DFT results

| compound | symmetry | system | theory | remark | volume per atom [Å3/atom] | experiment |
|---|---|---|---|---|---|---|
| Tl4V2O7 | No. 164 | - | PBE | - | 19.5 | volume 18.17 Å³/atom (293 K, diffraction) |
| AlB3N4 | No. 44 | at 2 GPa | PET-OMat-S+D3(BJ) (machine-learned potential) | - | 9.9 | - |
| Co4GaGe3 | No. 146 | - | PBEsol | - | 12.0 | - |
| ordered Zr0.25Ti0.75O2 | No. 1 | -1% biaxial strain in the (001) plane | GFN1-xTB (tight binding) | doubtful: it relaxed to a cell whose proportions differ from the given one's by over 8% | 11.2 | - |